Calculated properties

According to r2SCAN, C11H13N5 [#2] has a r2SCAN gap without the coupling of 4.27 eV.
According to r2SCAN+rVV10 shifted to the HSE06 gap, In(O2)F4 [#12] has a refractive index at long wavelengths of 1.93, an electronic permittivity of 3.74, a refractive index at 589 nm of 2.21, a birefringence at long wavelengths of 0.728, a birefringence at 589 nm of 1.167 and an onset of direct absorption at 1 per μm of 2.50 eV.
At the r2SCAN level, IrGaGe [#216] shows a colour CIELAB (L*) of 74, a colour CIELAB (a*) of 7, a colour CIELAB (b*) of -7 and a colour CIELAB (C*) of 10.
At the r2SCAN level, LaPd2Si [#62] shows a mean Bader charge (La) of 1.54 e, a mean Bader charge (Pd) of -0.75 e and a mean Bader charge (Si) of -0.04 e.
Measurements on RbMnF4 (P21/c) find a bulk modulus of 49 GPa (powder, 295 K, energy-dispersive X-ray diffraction under pressure). According to r2SCAN+U, RbMnF4 [P21/c] has a shear modulus of 21.8 GPa, a Young's modulus of 55.7 GPa, a Poisson ratio of 0.28, a density of 3.90 g/cm³, a hydrostatic bulk modulus of 41.0 GPa and a universal anisotropy index of 0.93.
According to r2SCAN, HfMo4 [C2/m] has a volume of 16.6 Å³/atom.
According to r2SCAN, YbPdGe2 [#71] has a resistivity times mean free path along worst axis of 43.0 ×10⁻¹⁶ Ω m².
According to r2SCAN, Cs4CuGe2O7 [#2] has a magnetic moment of 0.00 μB/atom.
According to r2SCAN+rVV10, C10H14Cl4N4Zn [#15] has an energy above hull of 166 meV/atom, a cohesive energy of 4.47 eV/atom and a density of 1.76 g/cm³.
According to HSE06, Li2PuSe3 [C2/m] has a calculated band gap of 1.17 eV.
According to HSE06, SrTb2O4 [Pnma] (remark: 4f levels left out) has a calculated band gap of 5.16 eV.
According to r2SCAN, TiTaFe4 [#216] has a nearest neighbours (Fe–Fe) of 2.41 Å, a nearest neighbours (Ta–Fe) of 2.83 Å and a nearest neighbours (Ti–Fe) of 2.83 Å.
According to r2SCAN, Sr2ZnSn3 [#194] has a permittivity at 633 nm (ε1) of 16 and a permittivity at 633 nm (ε2) of 30.
According to r2SCAN, Zr2W3Si4 [P21/c] has an elastic constant (C46) of -6.2 GPa.
According to r2SCAN+rVV10 shifted to the HSE06 gap, Cs2LiPa2Se6 [C2/m] has a calculated onset above band gap of 0.04 eV, an onset of direct absorption at 10 per μm of 1.07 eV, a direct absorption at 589 nm of 0.53 per μm and an efficiency of an ideal solar cell 0.5 μm thick by direct absorption of 23.0 %.
At the r2SCAN+rVV10 level, Ba2Rh [#12] shows a formation energy of -0.17 eV/atom.
According to r2SCAN+rVV10, PS5Cl [P1] has a mean Bader charge (P) of 1.80 e, a mean Bader charge (S) of -0.25 e and a mean Bader charge (Cl) of -0.56 e.
According to r2SCAN+U, LiMn(AsO4)(CO3) [#4] has a volume of 12.7 Å³/atom.
At the r2SCAN level, Sr2Ge3Si [#69] (remark: elastically unstable) shows an elastic constant (C11) of 76.8 GPa, an elastic constant (C12) of 12.8 GPa, an elastic constant (C13) of 35.7 GPa, an elastic constant (C22) of 63.5 GPa, an elastic constant (C23) of 40.1 GPa and an elastic constant (C33) of 78.7 GPa.
At the HSE06 level, Fe3PtP8 [#10] shows a sizes of the largest moments within atomic spheres (Fe) of 0.83 μB.
According to r2SCAN, Pt5Ag [#123] has a resistivity times mean free path along worst axis of 12.7 ×10⁻¹⁶ Ω m² and a spin polarisation of current of 1 %.
According to r2SCAN, Ni5Pt4Cu [#12] has a plasma frequency of 5.09 eV, a rms Fermi velocity of 3.77 ×10⁵ m/s, a resistivity times mean free path of 9.31 ×10⁻¹⁶ Ω m², a lowest plasma frequency of 4.68 eV, a highest plasma frequency of 5.46 eV and a resistivity times mean free path along best axis of 7.81 ×10⁻¹⁶ Ω m².
According to r2SCAN, WMnPt14 [#123] has a nearest neighbours (W–Pt) of 2.73 Å, a nearest neighbours (Pt–Pt) of 2.74 Å and a nearest neighbours (Mn–Pt) of 2.75 Å.
According to r2SCAN+U+rVV10, Mn4SiO4(TeO3)Br2 [#11] has an elastic constant (C44) of 7.5 GPa, an elastic constant (C55) of 28.9 GPa, an elastic constant (C66) of 32.4 GPa, an elastic constant (C15) of -9.6 GPa, an elastic constant (C25) of -3.8 GPa and an elastic constant (C35) of -5.1 GPa.